First-principles data

When NiO4Te in P2/c is calculated with r2SCAN+U, with HSE06's ε∞, the low-frequency dielectric constant is 9.7. We ran DFT-r2SCAN on BiScS3 (bismuth scandium sulfide) in Pnma and found that its low-frequency dielectric constant is 26.4. We ran r2SCAN+U, with HSE06's ε∞ on brannerite-type CoO6V2 and found that its low-frequency dielectric constant is 14.0. When LiLa3Ti2O9 (lithium lanthanum titanium oxide) in P21/c is calculated with r2SCANh, the low-frequency dielectric constant is 36.2. We ran r2SCAN+rVV10 on Cd5OS4 in I-4 and found that its low-frequency dielectric constant is 9.6. When wurtz-stannite Cu2MnS4Si is calculated with r2SCAN, with PBEsol+U's ε∞, the low-frequency dielectric constant is 9.4. In experiments on O5SiY2 (C2/c), the static permittivity is 10.96 (middle principal value, infrared generalized ellipsometry). We ran DFT-HSE06 on X2-O5SiY2 and found that its low-frequency dielectric constant is 10.8. In experiments on NbO6Sr2Y (P21/c), the static permittivity is 32 (ceramic, microwave frequency). We ran DFT-r2SCAN on double perovskite NbO6Sr2Y and found that its low-frequency dielectric constant is 30.7. Measurements on BiFeO3 (R3c) find a static permittivity of 40 (300 K, at 9.4 GHz). When rhombohedral BiFeO3 in R3c is calculated with r2SCAN+U+rVV10, with HSE06's ε∞, the low-frequency dielectric constant is 44.3. When In3AlSb4 (indium aluminum antimonide) in P-43m is calculated with r2SCAN+rVV10, the low-frequency dielectric constant is 15.2. Measurements on Al2O3 (phase not stated) find a static permittivity of 9.6 (ceramic, at 60 Hz). When θ-Al2O3 in C2/m is calculated with DFT-r2SCAN, the low-frequency dielectric constant is 8.3. When intermetallic Li2Ga7 in R3m is calculated with DFT-r2SCAN, the low-frequency dielectric constant is 31.4. When BaLu2O4 in Pnma is calculated with DFT-r2SCAN, the low-frequency dielectric constant is 17.4. When BaO2 (I4/mmm) is measured, the static permittivity is 10.7 (298 K, at 2 MHz). We ran r2SCAN0 on tetragonal BaO2 in I4/mmm and found that its low-frequency dielectric constant is 12.8. When SSeSi in P21/c is calculated with B3LYP, the low-frequency dielectric constant is 3.3. Experimentally, YVO4 (I41/amd) has a static permittivity of 9.9 (polycrystal, microwave dielectric measurement). When YVO4 in I41/amd is calculated with DFT-r2SCAN, the low-frequency dielectric constant is 11.2. When tetragonal MgO6Sr2W is calculated with DFT-HSE06, the low-frequency dielectric constant is 22.7. We ran DFT-r2SCAN on Na3MoN3 in Cc and found that its low-frequency dielectric constant is 10.5. We ran DFT-r2SCAN on Ga3AlN4 (gallium aluminum nitride) in Cm and found that its low-frequency dielectric constant is 9.4. We ran r2SCANh on monoclinic Cu2S3Si and found that its low-frequency dielectric constant is 8.8. When Ca3(BO3)2 in R-3c is calculated with r2SCAN0, the low-frequency dielectric constant is 9.6. When SrZn2O3 (strontium zinc oxide) in Cmc21 is calculated with DFT-r2SCAN, the low-frequency dielectric constant is 9.7. We ran r2SCANh on BiScO4 in I41md and found that its low-frequency dielectric constant is 16.5. When Fe2GeO4 in Fd-3m is calculated with r2SCAN, with HSE06's ε∞, the low-frequency dielectric constant is 11.5. When Zn2GeS4 in I-4 is calculated with DFT-r2SCAN, the low-frequency dielectric constant is 8.8. We ran r2SCANh on Tb4O4S3 in Amm2 and found that its low-frequency dielectric constant is 15.6. We ran DFT-r2SCAN on AlS (aluminum sulfide) in R3m and found that its low-frequency dielectric constant is 6.8. We ran HSEsol on AlPSeZn in R3m and found that its low-frequency dielectric constant is 9.2. We ran r2SCAN0 on Sr2HfO4 in P42/ncm and found that its low-frequency dielectric constant is 18.2. We ran r2SCAN+rVV10, with HSE06's ε∞ on Mg4MnS5 (magnesium manganese sulfide) in I-4 and found that its low-frequency dielectric constant is 6.4. We ran r2SCAN+rVV10 on BaMg2S3 (barium magnesium sulfide) in Immm and found that its low-frequency dielectric constant is 13.6. We ran r2SCAN+rVV10 on BaAg2SnS4 (barium silver tin sulfide) in I222 and found that its low-frequency dielectric constant is 11.5.